PBE run on γ-Si₃N₄ finished: computed minimum vertical band gap = 3.383 eV; vs experiment: band gap 4.8 eV (cubic spinel, powder, soft X-ray absorption and emission spectroscopy)
r²SCAN+D4 run on orthorhombic InAlP₂ in Pmn2₁, No. 31 finished: computed minimum vertical band gap = 1.945 eV; vs experiment: Al0.5In0.5P (alloy, F-43m): smallest direct gap 2.61 eV (film, 6e+17 carriers per cm³, p-type cladding layer in laser structure, photoreflectance)
PET-MAD-S 1.6 (machine-learned potential) run on orthorhombic W₂MoSi₆ in C222, No. 21, under biaxial strain of -1% in the (010) plane finished: energy relative to the unstrained structure = 4.067 meV/atom, mean biaxial stress (tension positive) = -4.914 GPa
PBE run on tetragonal K₂SnBr₆ in P4/mnc, No. 128, under biaxial strain of +1.2% in the (001) plane finished: computed minimum vertical band gap = 1.543 eV
GFN1-xTB (tight binding) run on GeSi11 in P3m1 finished: CBM effective mass = 0.37 mₑ
HSE06@PBE run on Li4SrSe2Br2 in P4/mmm finished: computed minimum vertical band gap = 3.697 eV
MACE-MPA-0 (machine-learned potential) run on trigonal VNbN₂ in P321, No. 150 finished: volume per atom = 10.5 Å³ per atom
vdW-DF2 run on trigonal TiSi₂C₃ in P3m1, No. 156 finished: DOS within ~0.2 eV of E_F = 0.375 states/eV per atom
MACE-MPA-0 (machine-learned potential) run on SnGeO2 in Cmc21 (remark: doubtful: it includes the strain energy of another functional's geometry) finished: E_f = -1.21 eV atom⁻¹
PET-OMat-S (machine-learned potential) run on monoclinic TiV₂NbO₈ in Pm, No. 6, under biaxial strain of +2% in the (010) plane finished: volume per atom = 18.3 Å³ per atom
HSE06@PBE run on orthorhombic BaTeF₆ in Fdd2, No. 43, +2% uniaxial deformation along [010] finished: computed band gap E_g = 7.18 eV
PBE run on hexagonal NaBr in P6₃/mmc, No. 194, relaxed from P6̄2m finished: bulk modulus K = 19 GPa; vs experiment: NaBr (Fm-3m): bulk modulus 20 GPa (298 K)
LDA run on orthorhombic Mo₂P₃F₃ in Cmmm, No. 65, at a pressure of 6 GPa finished: DOS within ~0.2 eV of E_F = 0.373 states/eV per atom
PBEsol run on Na5NiSO2 in P4/mmm, -2% biaxial strain in the (100) plane finished: net magnetization = 0.11 μB per atom
PBEsol run on monoclinic Pb₂P₂S₇ in C2, No. 5 finished: cell parameter a = 11.77 angstrom, unit-cell parameter b = 6.126 angstrom, c lattice constant = 7.601 angstrom, mass density = 4.433 g/cc, average nearest-neighbour interatomic distance = 2.186 angstrom, ∠(a, c) of the conventional cell = 106.7 degrees
PBE run on tetragonal PbTi₂SnO₆ in P4/mmm, No. 123 (remark: doubtful) finished: CBM effective mass = 0.68 mₑ
r2SCAN run on monoclinic Sr₂V₄O₉F₂ in C2/m, No. 12 finished: net magnetization = 0.00 μB per atom
r2SCAN run on monoclinic Ge₃Si₃N₈ in Cc, No. 9, at a pressure of 20 GPa finished: computed minimum vertical band gap = 4.844 eV
PBE run on orthorhombic CeNi₄Si in Cmmm, No. 65, under biaxial strain of +1.5% in the (001) plane finished: maximum first-shell Ce–neighbour separation r_max = 3.255 angstrom, strain perpendicular to the (001) plane = -1.250 %
Stillinger-Weber (force field) run on rhombohedral ZnHgTe₂ in R3m, No. 160, under biaxial strain of +2% in the (0001) plane finished: softest optical mode frequency at q = 0 (negative if unstable) = 44.08 cm^-1
MACE-MPA-0 (machine-learned potential) run on tetragonal Ba₂TiPbO₆ in P4/mmm, No. 123 finished: elastic constant C44 = 66.12 GPa, Hill-averaged Poisson ratio = 0.262, longitudinal acoustic velocity (polycrystalline average) = 5.538 km s⁻¹, speed of sound (shear waves, polycrystal) = 3.144 km s⁻¹, Debye temperature from elastic constants = 424.3 K
RPBE run on PbZrO3 in Amm2, +3% biaxial strain in the (100) plane finished: computed band gap E_g = 2.84 eV
r²SCAN+rVV10 run on tetragonal PbMgS₂ in I4/mcm, No. 140 finished: E_f = -1.06 eV atom⁻¹
r²SCAN+rVV10 run on monoclinic CsLiH₄SO₅ in Cm, No. 8 finished: CBM effective mass = 1.16 mₑ
r2SCAN run on BaSrMn2O6 in P-6m2, spins alternating (0001) planes finished: computed band gap E_g = 2.77 eV
PBEsol run on TaS₂, 2D form finished: work function Φ = 5.97 eV
r2SCAN run on Ruddlesden–Popper K₂NiF₄ finished: max. atomic spin moment m_s = 1.736 μ_B; vs experiment: ordered moment 2 μB (K2NiF4 type, for Ni)
PBE run on tetragonal TiFe₂Pd in P4mm, No. 99 finished: E_f = -0.23 eV atom⁻¹
MACE-MPA-0 (machine-learned potential) run on InTe, 2D form finished: in-plane ⟨Y_2D⟩ = 38.71 N/m
PBEsol run on orthorhombic Fe₃Co₆InAl₂ in Immm, No. 71 finished: E_f = -0.20 eV atom⁻¹
PBEsol run on monoclinic SnSi₃O₈ in P2/m, No. 10 finished: cell parameter a = 4.310 angstrom, unit-cell parameter b = 2.817 angstrom, c lattice constant = 8.775 angstrom, mass density = 5.160 g/cc, average nearest-neighbour interatomic distance = 1.812 angstrom, ∠(a, c) of the conventional cell = 90.30 degrees
LDA run on 3R-MoS2 in R3m, +1.5% biaxial strain in the (0001) plane, other dimensions held finished: softest optical mode frequency at q = 0 (negative if unstable) = 287.1 cm^-1